First-principles data

Compound; Symmetry; System; Functional; Volume [Å³/atom]; experiment
tetragonal Hf₂Ti₂O; P4/mmm; uniaxially strained by -1% along [110]; PET-OMAD-S (machine-learned potential); 15.6; -
GaAl2P3; P3m1; -1.6% uniaxial strain along [0001]; GFN1-xTB (tight binding); 21.6; -
tetragonal BaPt₂As; I4̄2d; -; HISS; 27.6; -
tetragonal YHf₂TaO₈; I4̄m2; -; r2SCAN+D3(BJ); 13.4; -
hexagonal YAlSi; P6̄2m; -; r2SCAN meta-GGA; 19.5; YAlSi (Cmcm): volume 19.57 Å³/atom (diffraction)
rhombohedral BTe; R3̄m; -; PET-OMat-S+D3(BJ) (machine-learned potential); 20.3; -
cubic ordered GaSb₀.₇₅P₀.₂₅; P4̄3m; -; r2SCAN meta-GGA; 26.5; -
tetragonal LaHgAsO; P4/nmm; -; r2SCAN meta-GGA; 20.8; -
tetragonal La₂InSn; P4/mmm; -; SCAN+rVV10; 29.8; -
rhombohedral PbP; R3m; -; r2SCAN+rVV10; 28.0; -
monoclinic Pb₂Cd₂S₃Te; Pm; uniaxially strained by +1.5% along [010]; HSE06 hybrid DFT; 30.8; -
CuSiTe3; R-3; -; HSE06+D3(BJ); 23.5; -